Calculated properties

In2GaP3 (space group Cmc21) by GGA-PBEsol → cell volume per atom 23.6 A^3/atom
trigonal Ge₂Si (space group P3m1, trigonal) by PET-OMat-S (machine-learned potential) → cell volume per atom 22.6 A^3/atom
trigonal NbMoSe₃S (space group P3m1, trigonal) by PBE+D3(BJ) → cell volume per atom 19.7 A^3/atom
monoclinic FeCo₂Pd₃ (space group Cm, monoclinic) by GGA-PBEsol → cell volume per atom 12.8 A^3/atom
CdZnTe2 (space group P3m1) by GGA-PBEsol → cell volume per atom 30.7 A^3/atom
zinc-blende ZnSe by GGA-PBEsol → cell volume per atom 22.3 A^3/atom [expt.: volume 22.76 Å³/atom (diffraction)]
orthorhombic TiPdSi₂ (space group Pmn2₁, orthorhombic) by GGA-PBEsol → cell volume per atom 14.1 A^3/atom
cubic Ge (space group Ia-3, cubic) by GFN1-xTB (tight binding) → cell volume per atom 22.6 A^3/atom [expt.: Ge (Fd-3m): volume 22.63 Å³/atom (diffraction)]
rhombohedral BiSbSeTe₂ (space group R3m, rhombohedral) by PET-OMat-S+D3(BJ) (machine-learned potential) → cell volume per atom 30.6 A^3/atom
monoclinic Al₄P₂SbAs (space group Pm, monoclinic) by GGA-PBEsol → cell volume per atom 23.1 A^3/atom
B1 YN by PET-OMat-S+D3(BJ) (machine-learned potential) → cell volume per atom 14.4 A^3/atom [expt.: volume 14.65 Å³/atom (diffraction)]
rhombohedral GeTiSn₂O₈ (space group R3m, rhombohedral) by GGA-PBEsol → cell volume per atom 25.6 A^3/atom
hexagonal AlB₅N₆ (space group P-62m, hexagonal) by PBE+D3(BJ) → cell volume per atom 9.5 A^3/atom
CoNi2Si6 (space group I4/mmm) by GGA-PBEsol → cell volume per atom 12.7 A^3/atom
hcp Mg by GGA-PBEsol → cell volume per atom 22.5 A^3/atom [expt.: volume 23.24 Å³/atom (diffraction)]
hexagonal Cs₆O₂ICl (space group P-6m2, hexagonal) by GGA-PBE → cell volume per atom 41.2 A^3/atom
cubic PdTe₂ (space group Pa-3, cubic) by GGA-PBE → cell volume per atom 25.0 A^3/atom [expt.: PdTe2 (P-3m1): volume 23.90 Å³/atom (113 K, diffraction)]
monoclinic In₃Se₂S (space group Cm, monoclinic) by PET-MAD-S 1.6+D3(BJ) (machine-learned potential) → cell volume per atom 28.3 A^3/atom
monoclinic TiPdPt₂Si₃Ge (space group Pm, monoclinic) by GGA-PBEsol → cell volume per atom 15.4 A^3/atom
C7Si (space group P3m1) by Tersoff (force field) (remark: doubtful: it relaxed to a cell whose proportions differ from the given one's by over 8%) → cell volume per atom 6.9 A^3/atom
monoclinic HfGeZrTiO₈ (space group P2, monoclinic) by SevenNet-l3i5 (machine-learned potential) → cell volume per atom 12.9 A^3/atom
orthorhombic ZrTi₃Si₄ (space group Pmmm, orthorhombic) by MACE-MPA-0 (machine-learned potential) → cell volume per atom 15.4 A^3/atom
trigonal Ba₂SrTi₃O₉ (space group P-3m1, trigonal) by r²SCAN → cell volume per atom 12.5 A^3/atom
Ta2O5 (space group Pmmn) by GGA-PBEsol → cell volume per atom 13.8 A^3/atom [expt.: Ta2O5 (Pmmm): volume 12.73 Å³/atom (diffraction)]